Simulation summary

* SSeSn4Te2 in No. 6: rev-vdW-DF2 (remark: doubtful) mean electron effective mass 0.22 electron masses
* Cd3Sn3SSe5 in P3m1: DFT-PBE calculated band gap 0.56 eV
* AlO7Si2Y in No. 12: WC calculated smallest direct gap 4.715 eV
* Heusler GeNi2Zn, at 1.5 GPa: DFT-PBEsol lattice constant a 5.712 Å, density 9.102 g/cm³, mean distance to the nearest neighbour 2.473 Å, shortest distance from Ge to its first shell of neighbours 2.473 Å, longest distance from Ge to its first shell of neighbours 2.473 Å, change in volume -0.821 %
* Al6Cu2Rh in No. 12, at 15 GPa: DFT-PBE volume 14.8 Å³ per atom
* ordered HgSe0.25Te0.75 in No. 215: AM05 calculated band gap 0.00 eV
* zirconium orthosilicate in No. 13: DFT-PBE volume 11.5 Å³ per atom [experimental value: ZrSiO4 (I41/amd): volume = 10.88 Å³/atom (diffraction)]
* GeMnNi2 in No. 225, using the Ni2MnSn cell parameters: DFT-PBE lowest optical phonon at the zone centre (negative if imaginary) 76.04 cm⁻¹
* CrMoSb4 in No. 10: DFT-PBEsol shortest distance from Cr to its first shell of neighbours 2.675 Å, longest distance from Cr to its first shell of neighbours 2.699 Å
* MgS2Sr in No. 166, uniaxially strained by +1% along [11-20]: HSE06@PBE calculated band gap 3.71 eV
* C7Nb3Ta4 in No. 166, ε_biax = -3% in the (0001) plane: DFT-PBE density of states within about 0.4 eV of the Fermi level 0.320 states/eV per atom
* Cd2MgSeTe2 in No. 8: HSE06@PBE calculated band gap 1.83 eV
* AlGaO3 in No. 148, +1.6% biaxial (0001) strain at constant perpendicular cell length: DFT-PBE lowest optical phonon at the zone centre (negative if imaginary) 157.5 cm⁻¹
* ordered Si0.5Ge0.5 in No. 156: PET-MAD-S 1.6 (machine-learned potential) bulk modulus 79 GPa
* BiLi6Sb in No. 166, ε_biax = -0.5% in the (0001) plane: HSE06@PBE calculated smallest direct gap 1.709 eV
* Cu2MgO6Si2 in No. 148: DFT-PBE density 3.745 g/cm³, mean distance to the nearest neighbour 1.730 Å, lattice constant a 5.295 Å, lattice constant c 16.63 Å, mean distance from the Cu site to its 3 nearest neighbours 2.001 Å
* GaS4V in No. 65, at 7.5 GPa: DFT-PBEsol lattice constant a 7.721 Å, lattice constant b 7.990 Å, lattice constant c 3.343 Å, density 4.008 g/cm³, mean distance to the nearest neighbour 2.280 Å, longest distance from Ga to its first shell of neighbours 2.433 Å
* CdZnS2 in P-4m2: DFT-PBE volume 23.0 Å³ per atom
* copper indium oxide in No. 160, at 1.5 GPa: PBE+D3 density of states within about 0.2 eV of the Fermi level 0.374 states/eV per atom, mean Fermi velocity 1.842 10⁵ m/s
* Ag2CeGa2 in No. 139, using the CeIr2Ga2 cell parameters: DFT (LDA) largest spin moment on one atom 0.352 μB
* AlC2Hf in No. 166: DFT-PBE calculated band gap 0.00 eV
* GeTiO4 in Cmmm: PET-MAD-S 1.6 (machine-learned potential) volume 9.9 Å³ per atom
* Ge4SSnTe4 in No. 160, ε_biax = -0.75% in the (11-20) plane: rev-vdW-DF2 volume 26.8 Å³ per atom
* AuBiFN in No. 156: DFT (LDA) density of states within about 0.2 eV of the Fermi level 0.436 states/eV per atom, mean Fermi velocity 5.711 10⁵ m/s
* BiSbSe3, two-dimensional (2D) nanosheet: HSE06@PBE calculated band gap 1.12 eV
* cubic gallium(III) phosphide, using the AlP cell parameters: HSE06@PBE calculated smallest direct gap 2.617 eV [experimental value: unstrained GaP (F-43m): smallest direct gap = 2.78 eV (E0 end point of the alloy series)]
* ordered Ti0.5Zr0.5O2 in No. 166, at 9 GPa: DFT-PBE hole mass (harmonic mean over directions) 0.648 m_e
* Sn4S5Se3 in Cm, -1% biaxial strain in the (001) plane: DFT-PBEsol lattice constant a 12.64 Å, lattice constant b 7.476 Å, lattice constant c 7.373 Å, density 5.030 g/cm³, mean distance to the nearest neighbour 2.603 Å, shortest distance from Sn to its first shell of neighbours 2.570 Å
* MgGeO3 in C2/c: DFT-PBE volume 12.2 Å³ per atom [experimental value: volume = 10.88 Å³/atom (293 K, diffraction)]
* PtS2Se2Zr in No. 6: DFT-PBE calculated band gap 0.34 eV
* PbSi3Sn6 in No. 8, uniaxially strained by -4.5% along [100]: SevenNet-l3i5 (machine-learned potential) volume 31.1 Å³ per atom
* SnGe in F-43m, at 4 GPa: DFT-PBE (remark: doubtful) density of states within about 0.2 eV of the Fermi level 0.019 states/eV per atom